Simulation summary

We ran r²SCAN on a ruthenium dopant on an iridium site (site 1 of 2) in Ir2P2Sr in No. 145 (sublattice concentration 1/18) and found that its unit-cell edge length a is 6.729 Å, its lattice parameter c is 7.109 Å, its average nearest-neighbor distance at the 4-coordinate dopant site is 2.340 Å and its volume change per atom is -0.101 %.
We ran PBEsol on hexagonal Co3N and found that its unit-cell edge length a is 4.463 Å and its lattice parameter c is 4.276 Å.
When a scandium dopant on an ytterbium site in Ir2Yb in No. 227 (sublattice concentration 1/8) is calculated with r²SCAN, the unit-cell edge length a is 7.464 Å, the average nearest-neighbor distance at the 16-coordinate dopant site is 3.081 Å and the volume change per atom is -0.258 %.
When a tellurium dopant on a bismuth site in Bi2Sr3 in No. 148 (with 8.33% tellurium) is calculated with r²SCAN, the unit-cell edge length a is 9.904 Å, the lattice parameter c is 21.24 Å, the average nearest-neighbor distance at the 8-coordinate dopant site is 3.549 Å and the volume change per atom is -0.922 %.
When GeNi in No. 191 is calculated with r²SCAN, the unit-cell edge length a is 4.960 Å, the lattice parameter c is 3.915 Å, the density is 7.842 g/cm³, the average distance from each atom to its closest neighbor is 2.435 Å and the minimum distance between any two atoms is 2.425 Å.
We ran HSE06 on Mg3Cd4S4Se3 in P1 and found that its unit-cell edge length a is 4.176 Å, its lattice constant b is 9.305 Å and its lattice parameter c is 10.23 Å.
We ran r²SCAN on a phosphorus dopant on a selenium site (site 4 of 4) in a sheet of S2Se4Sn2Zr (sublattice concentration 1/12) and found that its unit-cell edge length a is 3.707 Å, its lattice constant b is 20.04 Å, its vertical height h between the lowest and highest atoms is 3.404 Å, its average nearest-neighbor distance at the 3-coordinate dopant site is 2.557 Å and its ΔA_atom/A_atom is -0.457 %.
When In2Pd3Zn in No. 123 is calculated with r²SCAN, the unit-cell edge length a is 3.165 Å and the lattice parameter c is 9.752 Å.
When a bismuth dopant on a selenium site (site 6 of 7) in MoSSe7W3 in No. 6 (sublattice concentration 1/14) is calculated with r²SCAN+rVV10, the unit-cell edge length a is 5.696 Å, the lattice constant b is 3.297 Å, the lattice parameter c is 13.29 Å, the average nearest-neighbor distance at the 3-coordinate dopant site is 2.860 Å and the volume change per atom is 2.156 %.
When S substituting for C in Ta2CN in P-6m2 (1 in 8) is calculated with r²SCAN, the unit-cell edge length a is 3.006 Å, the lattice parameter c is 11.61 Å, the average nearest-neighbor distance at the 6-coordinate dopant site is 2.376 Å and the volume change per atom is 2.190 %.
We ran PBEsol on a silver dopant on an indium site in L21 Co2CrIn (sublattice concentration 1/8) and found that its unit-cell edge length a is 5.870 Å, its average nearest-neighbor distance at the 8-coordinate dopant site is 2.538 Å and its volume change per atom is -0.774 %.
We ran r²SCAN on Zn substituting for Pt in fluorite-type PtAl2 in Fm-3m (25% Zn) and found that its unit-cell edge length a is 5.908 Å, its average nearest-neighbor distance at the 8-coordinate dopant site is 2.586 Å and its volume change per atom is 0.196 %.
We ran r²SCAN on a zinc dopant on a gallium site in a sheet of GaRhSe3 (sublattice concentration 1/4) and found that its unit-cell edge length a is 3.737 Å, its lattice constant b is 6.372 Å, its vertical height h between the lowest and highest atoms is 6.840 Å, its average nearest-neighbor distance at the 4-coordinate dopant site is 2.472 Å and its ΔA_atom/A_atom is -0.268 %.
When a titanium dopant on an indium site in L12 InPt3 in No. 221 (sublattice concentration 1/8) is calculated with r²SCAN, the unit-cell edge length a is 4.002 Å, the average nearest-neighbor distance at the 12-coordinate dopant site is 2.771 Å and the volume change per atom is -0.904 %.
We ran r²SCAN on a lead dopant on a molybdenum site in AlMoPd6 in No. 123 (sublattice concentration 1/4) and found that its unit-cell edge length a is 3.914 Å, its lattice parameter c is 7.810 Å, its average nearest-neighbor distance at the 12-coordinate dopant site is 2.847 Å and its volume change per atom is 1.603 %.
When AgCl6Cs2Fe (Fm-3m) is measured, a = 10.202 Å (cubic double perovskite). When AgCl6Cs2Fe double perovskite is calculated with r²SCAN (remark: not the ground state), the unit-cell edge length a is 10.28 Å.
We ran r²SCAN on Al substituting for Co in B2 CoGa in Pm-3m (1 in 16) (remark: doubtful) and found that its unit-cell edge length a is 2.872 Å, its average nearest-neighbor distance at the 8-coordinate dopant site is 2.591 Å and its volume change per atom is 3.015 %.
We ran r²SCAN+D3(BJ) on a selenium dopant on a tellurium site in SiTeV in No. 129 (sublattice concentration 1/8) and found that its unit-cell edge length a is 3.415 Å, its lattice parameter c is 9.524 Å, its average nearest-neighbor distance at the 4-coordinate dopant site is 2.600 Å and its volume change per atom is -1.354 %.
When Hf15B3CN11 in Cm is calculated with r²SCAN, the unit-cell edge length a is 10.29 Å, the lattice constant b is 13.72 Å and the lattice parameter c is 7.272 Å.
We ran r²SCAN on a cobalt dopant on a palladium site in AlNi4PPd in No. 123 (sublattice concentration 1/4) and found that its unit-cell edge length a is 3.598 Å, its lattice parameter c is 6.330 Å, its average nearest-neighbor distance at the 12-coordinate dopant site is 2.538 Å and its volume change per atom is -1.484 %.
When NbW3S6Se2 in Amm2 is calculated with r²SCAN+D3(BJ), the unit-cell edge length a is 25.07 Å, the lattice constant b is 3.231 Å, the lattice parameter c is 5.594 Å, the density is 7.291 g/cm³, the average distance from each atom to its closest neighbor is 2.452 Å and the average distance from Nb to its 6 nearest neighbors is 2.554 Å.
When Si substituting for In (8-fold site) in Ca3Zn8In3 in C2/m (1 in 6) is calculated with r²SCAN, the unit-cell edge length a is 13.75 Å, the lattice constant b is 9.847 Å, the lattice parameter c is 4.330 Å, the average nearest-neighbor distance at the 8-coordinate dopant site is 2.833 Å and the volume change per atom is -1.956 %.
When a bismuth dopant on a copper site in triclinic CuO4W (sublattice concentration 1/4) is calculated with r²SCAN (remark: not the ground state), the unit-cell edge length a is 4.940 Å, the lattice constant b is 4.958 Å, the lattice parameter c is 5.961 Å, the average nearest-neighbor distance at the 4-coordinate dopant site is 2.252 Å and the volume change per atom is 8.083 %.
We ran r²SCAN on a rubidium dopant on a cesium site (site 2 of 2) in CsF4Fe in No. 129 (sublattice concentration 1/4) (remark: not the ground state) and found that its unit-cell edge length a is 7.775 Å, its lattice parameter c is 6.405 Å, its average nearest-neighbor distance at the 12-coordinate dopant site is 3.105 Å and its volume change per atom is -2.109 %.
We ran r²SCAN on a rhenium dopant on an iridium site in A15 IrTi3 (sublattice concentration 1/8) and found that its unit-cell edge length a is 5.000 Å, its average nearest-neighbor distance at the 12-coordinate dopant site is 2.802 Å and its volume change per atom is 0.258 %.
We ran r²SCAN on IORb3 in No. 194 and found that its unit-cell edge length a is 7.784 Å and its lattice parameter c is 6.991 Å.
When MgNi2O4 in No. 63 is calculated with r²SCAN, the unit-cell edge length a is 2.856 Å, the lattice constant b is 9.323 Å and the lattice parameter c is 9.267 Å.
When an indium dopant on a tin site in Ag5Mg6Sn in No. 71 (sublattice concentration 1/4) is calculated with r²SCAN (remark: doubtful: the k-mesh, or the interpolation on it, may be too coarse), the unit-cell edge length a is 4.674 Å, the lattice constant b is 6.828 Å and the lattice parameter c is 14.12 Å.
When O8Pb2TeU (P21/c) is measured, a = 5.742, b = 7.789, c = 7.928 Å (296 K, X-ray diffraction, on the paper's own axes). We ran PBEsol on O8Pb2TeU in No. 14 and found that its unit-cell edge length a is 5.739 Å, its lattice constant b is 7.778 Å and its lattice parameter c is 7.936 Å.
We ran r²SCAN on FePtPdCu in I-4m2 and found that its unit-cell edge length a is 3.949 Å and its lattice parameter c is 6.969 Å.
When an indium dopant on a silver site (site 1 of 7) in Ag11NiSn4 in No. 25 (sublattice concentration 1/22) is calculated with r²SCAN, the unit-cell edge length a is 4.734 Å, the lattice constant b is 5.961 Å, the lattice parameter c is 10.52 Å, the average nearest-neighbor distance at the 12-coordinate dopant site is 3.022 Å and the volume change per atom is 1.418 %.
We ran r²SCAN on P substituting for Se (site 1 of 2) in Zr6C2NSe3 in C2/m (1 in 9) and found that its unit-cell edge length a is 6.053 Å, its lattice constant b is 10.46 Å, its lattice parameter c is 6.537 Å, its average nearest-neighbor distance at the 6-coordinate dopant site is 2.724 Å and its volume change per atom is -0.658 %.